formula; symmetry; case; theory; remark; result; observed
Nb2FePd(110); P4/mmm; film thickness 7.9 Å; TM; -; WF 4.19 eV; -
NbRh; P2/m; Au substituting for Rh (site 2 of 2), 1 in 12; DFT-PBEsol; -; substitutional energy 0.37 eV; -
Ru2IrCuAl4; P4/mmm; neutral iridium monovacancy (V_Ir), cell size N_atoms = 32; DFT-HSE06; -; DOS within ~0.4 eV of E_F 0.197 states/eV per atom; -
Si8C7Ge; F-43m; neutral silicon antisite on the carbon site (Si_C) (site 1 of 2), 64-site supercell, all Δμ = 0 relative to the elemental phases; DFT (LDA); doubtful: it includes the strain energy of another functional's geometry; formation energy E_f 1.79 eV; -
Pt2ZnGa2(100); P4/mbm; film thickness 13.9 Å; DFT-PBEsol; -; WF 4.94 eV; -
Ti3Pt5(110); P4/mmm; film thickness 7.0 Å; DFT-r2SCAN; doubtful; DOS within ~0.2 eV of E_F 0.445 states/eV per atom; -
Cd3ZnTe4; Pm; neutral Cd vacancy (site 3 of 3), 32-atom cell; DFT-PBEsol; doubtful; "total spin moment per cell 0.444 Bohr magnetons; maximum local spin moment 0.069 Bohr magnetons"; -
zirconium trisulfide; P21/m; aluminum substitutional on zirconium (Al_Zr), 1 out of 8; r2SCAN+rVV10; -; "computed width of the largest electronic gap close to E_F 0.790 eV; computed gap between the highest occupied and lowest unoccupied levels 0.291 eV"; undoped ZrS3 (P21/m): optical gap 2.0 eV (rounded literature value)
Cu2Te; C2/m; neutral Te vacancy, 24-atom cell, Te-rich; PET-MAD-S 1.6 (machine-learned potential); doubtful: it includes the strain energy of another functional's geometry; formation energy E_f 1.77 eV; -
SrZnGa2; Cmcm; (001) surface, 10.1 Å film; r2SCAN+D3(BJ); -; computed E_gap 0.00 eV; -
ordered W0.5Mo1.5N; P-4m2; neutral tungsten monovacancy (V_W), 24-site supercell, all Δμ = 0 relative to the elemental phases; DFT-PBEsol; -; formation energy E_f 1.17 eV; -
TiMo8(110); I4/mmm; film thickness 13.3 Å; DFT-PBEsol; doubtful; DOS within ~0.2 eV of E_F 0.788 states/eV per atom; -
TiPtNi3Al5; P1; neutral nickel monovacancy (V_Ni) (next to 8 Al, 2 Ni and 2 Pt), cell size N_atoms = 30; DFT-r2SCAN; -; DOS within ~0.4 eV of E_F 0.457 states/eV per atom; -
Sr3Ni4Cu4; I-42m; -; r2SCAN+rVV10; doubtful: the average over energy may be far from the value at the Fermi level itself, and can even change the other way; DOS within ~0.4 eV of E_F 0.735 states/eV per atom; -
Ca2CrN3(100); P-1; film thickness 14.1 Å; PET-OMat-S (machine-learned potential); -; surface formation energy 0.93 J m⁻²; -
Sn2Ge2SSe3; Cm; -; DFT-HSE06; -; average volume per atom 24.8 A^3/atom; -